Y5SnS4 (I4/m), (001) surface / r2SCAN+rVV10 / surface energy σ: 0.73 J/m2
KNa2CoV2O8 (P-3m1) / r2SCAN+rVV10 / net magnetic moment μ: 0.00 μ_B/atom
AgScSe2 (P-3m1) / r²SCAN / D_calc: 5.91 g/cm^3 / E_compound − E_competing phases: -1 meV atom⁻¹ / cohesive energy (E_coh): 4.27 eV per atom; vs experiment: AgScSe2 (orthorhombic, AgErSe2 type, P212121): density 5.33 g/cm³ (X-ray density)
WSb2 (C2/m) / r2SCAN+rVV10 / volume: 21.3 Å^3/atom
HfTe3 (P21/m) / r2SCAN+rVV10 / D_calc: 8.00 g/cm^3 / E_compound − E_competing phases: 13 meV atom⁻¹ / cohesive energy (E_coh): 4.28 eV per atom / DOS at the Fermi level: 0.30 per eV per atom
ZnNiMn2O6 (R3), double counting: following, bands: r2scan, kelvin: 600, wavelength: 633 / r2SCAN+DMFT at 600 K with no U on the anions, paramagnetic, at long wavelengths / long-wavelength refractive index from DMFT: 2.46
BeAl5C2N3 (R3m) / r2SCAN+rVV10 / net magnetic moment μ: 0.00 μ_B/atom
InSn2Te2Se (Imm2), (121) slab / r²SCAN (remark: perhaps lowered by a distortion) / surface energy σ: 0.15 J/m2
CsRbIr2Ta2O12 (Imm2), temperature: 300 / r²SCAN (remark: without scattering by spins) / largest eigenvalue of κ_lat (r2SCAN, phonon BTE, T = 300 K): 2.65 W/(m·K) / κL (avg., isotopically pure, 300 K, r2SCAN-BTE): 2.39 W/(m·K) / lattice thermal conductivity along the a axis at 300 K from the Boltzmann transport equation with r2SCAN: 2.28 W/(m·K) / component of the lattice thermal conductivity tensor along b at 300 K (DFT-r2SCAN, BTE): 2.65 W/(m·K) / c-axis κ_lat at 300 K from first-principles Boltzmann transport (r²SCAN): 2.23 W/(m·K)
Hf2ZrGeO8 (I-42m) / r²SCAN / high-frequency dielectric constant: 4.61 / minimum optical phonon frequency at q = 0: 88 cm⁻¹ / maximum phonon frequency ω_max at Γ (with NAC): 795 cm⁻¹ / average frequency ω_avg of the polar lattice vibrations: 163 cm⁻¹
KH (potassium hydride) (Fm-3m) / r²SCAN / volume: 22.6 Å^3/atom; vs experiment: volume 23.15 Å³/atom (diffraction)
GaSbO4 (gallium antimonate) (P-421m) / HISS / theoretical Eg (HISS): 4.18 eV / theoretical Eg^dir − Eg (HISS): 0.00 eV
Sc3P2Te (P63/mmc), spin-orbit: if heavy / the bands' velocities (r2SCAN, with PBEsol's spin-orbit correction) / plasma energy ħω_p (r2SCAN): 3.04 eV
AgAlP2Se6 (P-31c) / HSE06 / theoretical band gap: 2.26 eV; vs experiment: AgAlP2Se6 (monoclinic): band gap 2.42 eV
K11Bi5O12 (P1) / r2SCAN+rVV10 / highest pure quadrupole resonance frequency of bismuth-209: 336.4 MHz
Y2B5 (P21/c), (111) slab / r²SCAN / surface energy σ: 1.60 J/m2